Sn7Ge7Si2 in P3m1, -1% biaxial strain in the (10-10) plane / r²SCAN / lattice constant c: 27.73 Å / crystal density: 5.327 g/cm3 / ⟨dNN⟩: 2.536 Å / d_min(Si–first shell): 2.380 Å / longest Si bond length in the first coordination shell: 2.606 Å / lattice strain perpendicular to the (101̄0) planes: 0.568 %
BaFPRu in P4/nmm, #129, uniaxially strained by +1% along [100] / r²SCAN / lattice constant c: 9.331 Å / crystal density: 6.118 g/cm3 / ⟨dNN⟩: 2.469 Å / d_min(F–first shell): 2.609 Å / longest F bond length in the first coordination shell: 2.896 Å / mean transverse strain ε_trans: -0.324 %
AgLa₅S₈ in I4̄, #82, (100) biaxial strain, ε = +0.8% / HSE06 / lattice constant c: 8.814 Å / crystal density: 5.298 g/cm3 / ⟨dNN⟩: 2.863 Å / d_min(La–first shell): 2.872 Å / longest La bond length in the first coordination shell: 3.255 Å / lattice strain perpendicular to the (100) planes: -0.597 %
C₁₃H₁₁Br₂N₂Sb in Cm, #8, external pressure of 2 GPa / r²SCAN / lattice constant c: 5.322 Å / crystal density: 2.463 g/cm3 / ⟨dNN⟩: 1.281 Å / d_min(N–first shell): 1.328 Å / longest N bond length in the first coordination shell: 1.352 Å [experimental value: C13H11Br2N2Sb (Cm): a = 7.781, b = 16.546, c = 5.573 Å (single crystal, 120 K, single-crystal X-ray diffraction, on the paper's own axes)]
AlInSe₂ in R3̄m, #166 / r²SCAN (remark: doubtful: two programs disagree under PBEsol) / lattice constant c: 23.21 Å
HgMg₃S₅Zn in R3m, #160, (112̄0) biaxial strain, ε = +1.5% / HSE06 / lattice constant c: 49.81 Å / crystal density: 3.587 g/cm3 / ⟨dNN⟩: 2.442 Å / d_min(Mg–first shell): 2.449 Å / longest Mg bond length in the first coordination shell: 2.475 Å / lattice strain perpendicular to the (112̄0) planes: -1.291 %
Cd₃CeLaPb₃ in P4̄m2, #115, (100) biaxial strain, ε = -1.2% / r²SCAN / lattice constant c: 9.455 Å / crystal density: 9.575 g/cm3 / ⟨dNN⟩: 3.314 Å / d_min(Pb–first shell): 3.296 Å / longest Pb bond length in the first coordination shell: 3.429 Å / lattice strain perpendicular to the (100) planes: 1.217 %
Mg₄S₇SeZn₄ in P3m1, #156, (101̄0) biaxial strain, ε = -3% / HSE06 / lattice constant c: 25.06 Å / crystal density: 3.272 g/cm3 / ⟨dNN⟩: 2.359 Å / d_min(Se–first shell): 2.473 Å / longest Se bond length in the first coordination shell: 2.525 Å / lattice strain perpendicular to the (101̄0) planes: 2.829 %